Simulation summary

crystal & space group & case & functional & remark & result & observed \\
\hline
ordered In$_{0.2}$Al$_{0.8}$P & R3m & (11-20) facet, film thickness 5.9 Å & PBE+D3(BJ) & - & ionization potential (IP) 5.67 eV & - \\
Mg$_{3}$STe$_{2}$ & P-3m1 & (11-20) facet, film thickness 6.0 Å & HSE06 & - & CBM depth below vacuum 4.20 eV & - \\
ScInN2 & P2/m & neutral Sc-on-In antisite (site 2 of 2), 24-atom cell & PBEsol & - & average outward displacement of the defect's nearest neighbors -0.046 Å; maximum change in position of a host atom 0.054 Å & - \\
Sc & Fm-3m & - & PET-OMat-S (machine-learned potential) & - & average volume per atom 24.7 Å³ per atom & volume 23.41 Å³/atom (diffraction) \\
Mg$_{3}$Zn$_{3}$SSe$_{5}$ & Cm & (010) facet, film thickness 18.5 Å & PBEsol+D3(BJ) & - & theoretical lowest direct bandgap 1.865 eV & - \\
half-Heusler MnPtSb & - & - & PBEsol & - & N(E) within ~0.4 eV of E$_{F}$ 0.320 states/eV per atom; DOS spin polarization near E$_{F}$ 58.73 %; maximum atom-resolved spin moment 3.938 μ_B & ordered moment 4.02 μB (half-Heusler, for Mn, spin moment only, XMCD sum rules) \\
3R-MoSe$_{2}$ & - & isolated sheet, 3-layer & PBE+D3(BJ) & - & theoretical lowest direct bandgap 1.411 eV & bulk MoSe2 (2H, P63/mmc): smallest direct gap 1.6 eV \\
antiperovskite Sr$_{3}$PbO & - & - & PBE & - & average nearest-neighbor distance 2.814 Å; length of lattice vector a 5.198 Å; mean bond length at the Sr site for 2-fold coordination 2.599 Å & a = 5.15 Å (antiperovskite) \\
ordered Cd$_{0.5}$Hg$_{0.5}$S$_{0.5}$Te$_{0.5}$ & R3m & copper replacing cadmium, 1 out of 7 & r2SCAN & - & substitution energy E$_{sub}$ 1.03 eV & - \\
Ga$_{2}$AlP$_{3}$ & Imm2 & (100) facet, film thickness 3.9 Å & HSE06@PBE & - & theoretical lowest direct bandgap 2.956 eV & - \\
orthorhombic tridymite (SiO$_{2}$) & C222$_{1}$ & - & LDA & - & theoretical lowest direct bandgap 5.449 eV & SiO2 (P42/mnm): optical gap 8.75 eV (single crystal, 290 K, optical absorption threshold) \\
AgCu2Al2 & R3m & Ga substituting for Al (next to 3 Ag, 6 Al and 3 Cu), 1 in 14 & SevenNet-0 (machine-learned potential) & - & substitution energy E$_{sub}$ 0.09 eV & - \\
Zr2N2ClBr & R3m & - & LDA & - & directional harmonic mean hole mass ⟨1/m$_{h}$*⟩⁻¹ 0.961 m₀; Hill shear modulus 27.26 GPa; polycrystalline Young's modulus (Hill) 71.00 GPa; single-crystal elastic constant C11 189.1 GPa; single-crystal elastic constant C12 85.71 GPa & - \\
TiAu$_{3}$ & I4/mmm & (100) facet, film thickness 6.4 Å & PET-OMat-S (machine-learned potential) & - & surface formation energy 1.27 J/m^2 & - \\
CuAlCr4S8 & F-43m & neutral S vacancy (next to 1 Al and 3 Cr), 28-atom cell, from the pure elements & PBE & - & ΔE$_{f}$ 3.36 eV & - \\
GaAlO$_{3}$ & R-3 & (0001) facet, film thickness 13.4 Å & PBE & - & CBM depth below vacuum 3.03 eV & - \\
Ga3Al3P2As4 & P3m1 & In substituting for Ga (site 1 of 3), 1 in 9 & PBEsol & - & substitution energy E$_{sub}$ 0.45 eV & - \\
Pd & - & (110) facet, film thickness 9.6 Å & optB88-vdW & - & E$_{vac}$ − E$_{F}$ 5.19 eV & work function 5.13 eV ((110) face, Experiment quoted from Yagi et al.) \\
ordered AlAs$_{0.25}$P$_{0.75}$ & P-43m & - & LDA & - & formation energy per atom -0.57 eV per atom & - \\
Cs$_{2}$AgVO$_{4}$ & Cmc2$_{1}$ & - & PBEsol & - & average volume per atom 20.1 Å³ per atom & - \\
AlAs & - & - & r2SCAN & - & average volume per atom 22.9 Å³ per atom & volume 22.67 Å³/atom (diffraction) \\
TaWS$_{2}$Se$_{2}$ & P3m1 & bismuth replacing tantalum (next to 3 S and 3 Se), 1 out of 6 & PET-OMat-S (machine-learned potential) & doubtful: it includes the strain energy of another functional's geometry & substitution energy E$_{sub}$ 4.44 eV & - \\
Hg$_{3}$Mg$_{3}$Se$_{5}$S & P31m & - & r2SCAN & doubtful: it includes the strain energy of another functional's geometry & formation energy per atom -0.84 eV per atom & - \\
Ba$_{2}$CaB$_{2}$O$_{6}$ & C2/m & (100) facet, film thickness 4.2 Å & AM05 & - & CBM depth below vacuum 0.41 eV & - \\
Ag$_{8}$SO$_{3}$ & F-43m & - & r2SCAN+D3(BJ)-ATM & - & formation energy per atom -0.08 eV per atom & - \\
Mg$_{6}$AlB$_{3}$S$_{12}$ & Pm & - & PBE & - & formation energy referenced to the Pnnm phases of Mg$_{3}$B$_{2}$S$_{6}$ and Mg$_{3}$Al$_{2}$S$_{6}$ 8.887 meV/atom & - \\
WReO$_{6}$ & P4/mmm & tantalum replacing tungsten, 1 out of 4 & AM05 & - & N(E) within ~0.4 eV of E$_{F}$ 0.143 states/eV per atom & - \\
Ca$_{2}$CuO$_{2}$Br$_{2}$ & I4/mmm & isolated sheet, 2-layer & RPBE & - & N(E) within ~0.2 eV of E$_{F}$ 0.122 states/eV per atom & - \\
SnPtS$_{4}$ & P2/m & - & PBE & - & electron band mass 0.48 m₀ & - \\
Re$_{3}$MoO$_{12}$ & P4/mmm & neutral molybdenum-on-rhenium antisite defect (site 2 of 2), supercell of 32 atoms & r2SCAN & - & N(E) within ~0.4 eV of E$_{F}$ 0.185 states/eV per atom & - \\
Ga$_{3}$As$_{2}$Sb & Cc & (010) facet, film thickness 10.7 Å & PBEsol & - & ionization potential (IP) 4.77 eV & - \\
Ta$_{2}$AgAl$_{5}$ & P4/mmm & platinum replacing silver, 1 out of 4 & PBE & - & substitution energy E$_{sub}$ -2.09 eV & - \\